First-principles data

| formula | space group | case | functional | result | measured |
|---|---|---|---|---|---|
| Cs<sub>2</sub>AgAuO<sub>2</sub> | C2/m | superlattice with 1/1 periodicity | r2SCAN | volume 30.4 Å³ per atom | - |
| Mg<sub>2</sub>TeSe | P4/mmm | superlattice with 1/1 periodicity | PBE | volume 23.9 Å³ per atom | - |
| full-Heusler Co<sub>2</sub>FeSi | - | - | PBE | formation energy -0.36 eV per atom | formation enthalpy -154 kJ/mol (powder, 298 K, high-temperature direct synthesis calorimetry) |
| Zn4TeSSe2 | P3m1 | 1 + 1 superlattice | Stillinger-Weber (force field) | shear modulus (Hill average) 36.13 GPa; Young's modulus (Hill average) 95.35 GPa; elastic constant C11 151.7 GPa; elastic constant C12 73.28 GPa; elastic constant C13 55.54 GPa; elastic constant C33 128.0 GPa | - |
| InAlSbAs | P3m1 | 3 + 3 superlattice | r2SCAN | volume 28.8 Å³ per atom | - |
| zinc-blende AlP | F-43m | - | PBEsol | Vickers hardness (empirical estimate) 6.909 GPa; longitudinal speed of sound in a polycrystal 7.932 km/s; transverse speed of sound in a polycrystal 4.412 km/s; elastic Debye temperature 534.7 K | microindentation hardness 5.5 GPa, Debye temperature 687 K (300 K) |
| AsSbSe<sub>2</sub>Te | - | freestanding sheet, parallel bilayer, Se-on-Se stacking | HSE06@PBE | calculated band gap 0.93 eV | - |
| ZrWN2 | P-3m1 | 3 + 3 superlattice | PBEsol | volume 11.0 Å³ per atom | - |
| Hf<sub>2</sub>TiSnC<sub>2</sub>O<sub>2</sub> | Pm | superlattice with 2/2 periodicity | r2SCAN | mean distance from Ti to its 6 nearest neighbours 2.306 Å; mean distance from Sn to its 6 nearest neighbours 2.665 Å | - |
| SiGe | I-4m2 | superlattice with 3/3 periodicity | SevenNet-0 (machine-learned potential) | shear modulus (Hill average) 29.48 GPa; Young's modulus (Hill average) 77.40 GPa | - |
| ZrS<sub>2</sub> | - | freestanding sheet, 2L, parallel, top-layer S over bottom-layer Zr | HSEsol | calculated smallest direct gap 2.500 eV | - |
| Bi<sub>2</sub>Se<sub>2</sub>Te | - | freestanding sheet | PBE+D3(BJ) | ionization potential 5.90 eV | - |
| NiAuMg2 | P4/mmm | - | PBE | formation energy -0.37 eV per atom | - |
| CdBr<sub>2</sub> | - | freestanding sheet, 2L, parallel, top-layer Br over bottom-layer Cd | HSE06 | ionization potential 8.04 eV | - |
| Ag<sub>3</sub>Au<sub>3</sub>InSn | P-6m2 | superlattice with 1/1 periodicity | PET-OMAD-S (machine-learned potential) | volume 18.1 Å³ per atom | - |
| W | Im-3m | - | PW91 | density of states within about 0.4 eV of the Fermi level 0.480 states/eV per atom | - |
| Ru<sub>4</sub>Ir<sub>2</sub>CoNi | P4/mmm | superlattice with 1/1 periodicity | MACE-MPA-0 (machine-learned potential) | formation energy 0.07 eV per atom | - |
| B<sub>2</sub>TaNbO<sub>8</sub> | Pmma | superlattice with 2/2 periodicity | PBEsol | volume 8.8 Å³ per atom | - |
| Sc2TaNbRu2Fe2 | Pma2 | 2 + 2 superlattice | PBEsol | mean distance from Nb to its 8 nearest neighbours 2.636 Å | - |
| GaSe | - | freestanding sheet, 2L, parallel, top-layer Se over bottom-layer Ga | r2SCAN+D3(BJ) | lattice constant a 3.753 Å; mean distance to the nearest neighbour 2.444 Å; height between the outermost atoms 12.77 Å; spacing of the two layers' centres 8.020 Å | - |
| Bi<sub>2</sub>Te<sub>3</sub> | - | freestanding sheet, bilayer, parallel stacking, Te above subsurface Te | PBE+D3(BJ) | lattice constant a 4.356 Å; mean distance to the nearest neighbour 3.093 Å; height between the outermost atoms 17.71 Å; spacing of the two layers' centres 10.16 Å | - |
| Sb<sub>2</sub>Se<sub>2</sub>Te | - | freestanding sheet, parallel bilayer, Se-on-Se stacking | LDA | ionization potential 5.43 eV | - |
| Ti<sub>2</sub>AgCu | P4mm | - | r2SCAN+D3(BJ) | formation energy -0.08 eV per atom | - |
| Lu<sub>2</sub>Au<sub>2</sub>SnGe | P3m1 | superlattice with 2/2 periodicity | rev-vdW-DF2 | density of states within about 0.4 eV of the Fermi level 0.187 states/eV per atom | - |